We ran r2SCAN on tetragonal Sc$_4$NbCo$_5$ in P4/mmm, tetragonal and found that its net magnetic moment is 0.26 μB per atom.

We ran r2SCAN+D3(BJ) on orthorhombic Ta$_2$NbW$_3$ in Cmmm, orthorhombic and found that its theoretical band gap is 0.00 eV.

We ran SG4 on Al$_{Ge}$ in tetragonal Hf$_2$Ge in I4/mcm, tetragonal (1-in-8 replacement) and found that its density of states within about 0.4 eV of the Fermi level is 0.515 states/eV per atom.

We ran SCAN+rVV10 on Te substituting for Cu in chalcopyrite CuAlS2 in I-42d (1 in 8) and found that its net spin moment of the cell is 0.997 μB and its largest spin moment on one atom is 0.284 μB.

We ran PBEsol on hexagonal Ti$_2$SnN in P6$_3$/mmc, hexagonal and found that its elastic constant C33 is 269.3 GPa, its elastic constant C44 is 93.65 GPa, its Poisson's ratio (Hill average) is 0.267, its longitudinal speed of sound in a polycrystal is 6.154 km/s, its transverse speed of sound in a polycrystal is 3.471 km/s and its elastic Debye temperature is 475.4 K.

When orthorhombic Ti$_5$Sb in Cmmm, orthorhombic is calculated with SCAN+rVV10, the density of states within about 0.2 eV of the Fermi level is 1.099 states/eV per atom.

Experimentally, B6P (R-3m) has a density of 2.599 g/cm³ (boron carbide type, 300 K, pycnometric) and a = 5.989, c = 11.859 Å (powder X-ray diffraction). When rhombohedral B$_6$P in R$\bar{3}$m, rhombohedral is calculated with PBEsol, the density is 2.622 g/cm³, the mean distance to the nearest neighbour is 1.762 Å, the lattice constant a is 5.971 Å, the lattice constant c is 11.79 Å and the mean distance from P to its 3 nearest neighbours is 1.909 Å.

When monoclinic Mg$_2$IrZn$_2$ in C2/c, monoclinic is calculated with HSE06, the density of states within about 0.4 eV of the Fermi level is 0.279 states/eV per atom.